DFT results

delafossite copper indium oxide (R3̄m) (applied [112̄0]–[11̄00] shear of +1.2%) was studied in LDA (remark: without LO-TO splitting), where its highest phonon wavenumber at q = 0 (without LO–TO splitting) equals 676 cm-1. When unstrained CuInO2 (3-layer polytype, R-3m) is measured, the highest zone-centre phonon is 678 cm⁻¹ (powder, Raman). GaPO4 (F-43m) was studied in r²SCAN+D3(BJ), where its ε_s equals 4. In the lab, GaPO4 (P3121) shows a static permittivity of 6.1 (along a, constant stress). BaIr₂O₆ (P3̄1m) was studied in MACE-MPA-0 (machine-learned potential), where its incompressibility equals 86 GPa. Within r2SCAN, AlKTe₂ (C2/c) is found to have a heat of formation of -0.9 eV per atom. Within HSEsol, AlBN₂ (P3m1) (biaxially strained by -0.5% in the (0001) plane) is found to have a calculated E_g^dir of 6.614 eV. CCrN₂Nb₂ (Immm) was studied in PBEsol, where its cell volume per atom equals 10 Å^3/atom. Within PBEsol, Mg₃S₂SeTeZn (Pm) is found to have a cell volume per atom of 25 Å^3/atom. BaMg (Fd-3m) was studied in r²SCAN-L (remark: doubtful), where its mean magnitude of the group velocity on the Fermi surface equals 3.531 10⁵ m/s. Within HSEsol, GaO₁₂Sc₆Y (R3̄) is found to have a calculated E_g^dir of 6.233 eV. Within PBEsol+D3(BJ), Cl₅H₂In (P1) is found to have a cell volume per atom of 22 Å^3/atom. Within rev-vdW-DF2, IrMo₃Pt₂ (P4/mmm) is found to have a density of states N(E) averaged over approximately E_F ± 0.2 eV of 0.826 states/eV per atom. Cd₃CuPt₄ (I4/mmm) was studied in PET-OMAD-S (machine-learned potential), where its heat of formation equals -0.3 eV per atom. Within MACE-MPA-0+D3(BJ) (machine-learned potential), LiTe₂Y (I4₁/amd) is found to have an incompressibility of 39 GPa. LaRb₂S₄Sc (P2/m) was studied in PBEsol, where its heat of formation equals -1.8 eV per atom. Within r2SCAN, ordered Sc₀.₅In₀.₅N (P3m1) (-4.5% uniaxial deformation along [11̄00]) is found to have an energy relative to the unstrained structure of 13.50 meV atom⁻¹ and a tension-positive uniaxial stress of -6.022 GPa. Within PBEsol, ordered Sr₀.₂₅Ca₀.₇₅Se (Pm3̄m) is found to have a cell volume per atom of 26 Å^3/atom. Within HSE06, AlMg₂NaS₄ (I4̄2m) (+2.4% equibiaxial strain in (100), other strain components zero) is found to have a calculated band-gap energy of 4.2 eV. As₄Ga₂In₃Sb (R3m) (at 3 GPa) was studied in HSE06, where its calculated band-gap energy equals 0.0 eV. Within r2SCAN, CdPt₃ (P4/mmm) (using the Pt₃Au cell parameters) is found to have a calculated band-gap energy of 0.0 eV. AgAl₃Ti₄ (Pmmm) was studied in rev-vdW-DF2, where its heat of formation equals -0.3 eV per atom. Within PBEsol, CuCrO2 (Cmcm) (at 4.5 GPa) is found to have a highest Γ-point phonon frequency of the simulation cell of 740.0 cm-1 and a maximum local spin moment of 2.334 μ_B. Experimentally, CuCrO2 (R-3m) at ambient pressure has an ordered moment of 2.8 μB (single crystal, for Cr, 5 K, neutron diffraction). SnGe2SiO8 (Immm) was studied in LDA, where its heat of formation equals -2.3 eV per atom. Within HSE06, AsBr₃Sr₃ (Pm3̄m) is found to have a calculated E_g^dir of 2.284 eV. GaO₅SrTa (C2/c) was studied in M05-2X, where its calculated E_g^dir equals 8.791 eV.